Simulation summary

VPt3 (P63/mmc) was studied in DFT (r2SCAN), where its E_form equals -0.50 eV/atom. Experimentally, VPt3 (I4/mmm) has a formation enthalpy of -110 kJ/mol, or -0.284 eV/atom (direct synthesis calorimetry at 1473 K). Within DFT (LDA), Au3Mn5 (P4/mmm, #123) (remark: not the ground state; doubtful: it includes the strain energy of another functional's geometry) is found to have an E_form of 0.45 eV/atom. Within DFT (r2SCAN), Ge2SnTiO6 (Fm-3m, #225) is found to have an E_form of -1.62 eV/atom. ordered Hf0.75Zr0.25Fe (P4/mmm, #123) was studied in DFT (r2SCAN), where its E_form equals -0.13 eV/atom.